{"formula": "rutile TiO2", "sg": "P42/mnm", "case": "(110) surface, 6.4 Å film", "lab value": "ionisation energy 7.67 eV (single crystal, (110) face, UPS work function plus XPS valence-band edge)", "xc": "r2SCAN+rVV10", "ionisation energy [eV]": 7.84}